NdB6 in Pm-3m | r2SCAN | cell volume per atom 10.1 Å^3/atom [observed: volume = 10.05 Å³/atom (diffraction)]
Ag8Cu8Hg8Ge7VS32 in I-4 | r2SCAN | cell volume per atom 21.4 Å^3/atom
Cu2As2O7 in C2/m | r2SCAN | cell volume per atom 12.3 Å^3/atom [observed: Cu2As2O7 (C2/c): volume = 12.40 Å³/atom (293 K, diffraction)]
CaCdHf2O6 in R3 | r2SCAN | cell volume per atom 13.3 Å^3/atom
Zn3CoFe8O16 in P-4m2 | r2SCAN+U | cell volume per atom 10.8 Å^3/atom
ScInS3 in P-1 | r2SCAN+rVV10 | cell volume per atom 22.7 Å^3/atom
MnIrAl2 in P4/mmm | r2SCAN | cell volume per atom 13.6 Å^3/atom
Ba3AlP3 in Cmce | r2SCAN | cell volume per atom 30.7 Å^3/atom [observed: volume = 30.23 Å³/atom (200 K, diffraction)]
Y3Pt5 in P-62m | r2SCAN | cell volume per atom 20.2 Å^3/atom
Zn12SnSi5O24 in P1 | r2SCANh | cell volume per atom 12.7 Å^3/atom
PtBe7Sn8As16 in I-4 | r2SCANh | cell volume per atom 22.4 Å^3/atom
Pr4Sb3Se in P2/c | r2SCAN | cell volume per atom 32.1 Å^3/atom
GaTaO3 in C2/m | HSE06 | cell volume per atom 17.7 Å^3/atom
tetragonal CaC2 | B3LYP | cell volume per atom 16.5 Å^3/atom [observed: CaC2 (P-1): volume = 16.32 Å³/atom (diffraction)]
AgCdGaTe3 in I-42d | r2SCAN | cell volume per atom 32.1 Å^3/atom
Mn3Zn11 in Immm | r2SCAN | cell volume per atom 14.7 Å^3/atom
Sc4TiN5 in I4/mmm | r2SCAN+rVV10 | cell volume per atom 10.9 Å^3/atom
MgIn2SnAs4 in I-42m | r2SCAN | cell volume per atom 28.1 Å^3/atom
RaCa3Ti4O12 in I4mm | r2SCAN+rVV10 | cell volume per atom 12.4 Å^3/atom
Sc7Ge2Te2 in Imm2 | r2SCAN+rVV10 | cell volume per atom 22.2 Å^3/atom
La3AlO6 in R-3 | r2SCAN | cell volume per atom 15.3 Å^3/atom
In16Nb15MoO48 in P1 | r2SCAN+rVV10 | cell volume per atom 16.7 Å^3/atom
Cs2PbTe2 in Ibam | r2SCAN | cell volume per atom 51.6 Å^3/atom
Cr2O(PO4) in C2/c | r2SCAN+U+rVV10 | cell volume per atom 11.1 Å^3/atom
CaZn3O4 in Pm-3m | r2SCAN | cell volume per atom 10.8 Å^3/atom
Mg2In2Se4S in P-3m1 | r2SCAN+rVV10 | cell volume per atom 24.8 Å^3/atom
La9Sb5O5 in P4/n | r2SCAN+rVV10 | cell volume per atom 26.8 Å^3/atom [observed: volume = 26.66 Å³/atom (diffraction)]
LaYSc2Te6 in P2_1/m | r2SCAN+rVV10 | cell volume per atom 30.9 Å^3/atom
antifluorite K2O in Fm-3m | r2SCAN | cell volume per atom 21.5 Å^3/atom [observed: volume = 22.22 Å³/atom (diffraction)]
TiNb2AlC2 in P63/mmc | r2SCAN | cell volume per atom 13.1 Å^3/atom
Y4CN in R-3m | r2SCAN | cell volume per atom 22.1 Å^3/atom
NiAuSn2 in P-3m1 | LDA | cell volume per atom 18.7 Å^3/atom